crystal  space group  system  functional  remark  volume [A^3/atom]  expt.
Mo<sub>3</sub>WS<sub>6</sub>Se<sub>2</sub>  Cm  -  DFT (LDA)  -  17.7  -
Si<sub>2</sub>As<sub>2</sub>O  Cmc2<sub>1</sub>  (100) in-plane biaxial strain of -0.75%  DFT (PBEsol)  -  19.5  -
Ir<sub>2</sub>MgO<sub>4</sub>  Fd-3m  -  DFT (PBE)  -  12.0  -
NbTaK<sub>2</sub>O<sub>6</sub>  P4mm  (001) in-plane biaxial strain of -1%  vdW-DF-C09  -  12.6  -
nickel monoxide  Fm-3m  (001) in-plane biaxial strain of +2%  DFT (PBE)  not the ground state  9.5  unstrained NiO (Fm-3m): volume 9.08 Å³/atom (diffraction)
Cd<sub>3</sub>Li  Fm-3m  under 3 GPa  SevenNet-l3i5 (machine-learned potential)  -  19.3  -
NiPdCo  P3m1  -  EAM (force field)  -  12.6  -
TaVS5  I4mm  at 4 GPa  DFT (PBEsol)  -  28.8  -
tin monocarbide  P6<sub>3</sub>mc  -  DFT (LDA)  -  15.6  -
Cu<sub>2</sub>KRbO<sub>4</sub>  Amm2  -  DFT (PBEsol)  -  18.4  -
Ta<sub>6</sub>C<sub>5</sub>  C2/m  -  DFT (PBEsol)  -  11.8  -
BN  Fm-3m  -  MACE-MPA-0 (machine-learned potential)  -  5.3  BN (F-43m): volume 5.91 Å³/atom (diffraction)
ZnCd<sub>3</sub>S<sub>2</sub>Se<sub>2</sub>  Pm  (001) in-plane biaxial strain of -2.4%  Stillinger-Weber (force field)  -  24.1  -
lithium hexafluorobismuthate  R-3  -  DFT (PBE)  doubtful  14.8  volume 13.55 Å³/atom (diffraction)
AlGaP<sub>2</sub>  P3m1  +3% strain applied along the [0001] axis  MACE-MPA-0 (machine-learned potential)  -  21.3  -
Co<sub>2</sub>FeSi  Fm-3m  (001) in-plane biaxial strain of +0.5%  MACE-MPA-0 (machine-learned potential)  -  11.1  -